First-principles data

Q: What does MACE-MPA-0 (machine-learned potential) give for monoclinic ScInGa$_2$O$_6$ [Cm] (+3% biaxial strain parallel to (001))?
A: The volume is 13.0 Å³/atom.

Task: estimate the optB88-vdW result for rhombohedral TaSbBr [R3m] (pressurized to 1 GPa).
Answer: volume 23.8 Å³/atom

Q: What does PET-OMAD-S (machine-learned potential) give for Ti5Ge3 [P63/mcm]?
A: The volume is 15.7 Å³/atom.
In experiments on it, the volume is 16.06 Å³/atom (diffraction).

Q: What does SCAN give for TiPtSiGe [Pmn21] (+1% uniaxial strain along [100])?
A: The volume is 15.6 Å³/atom.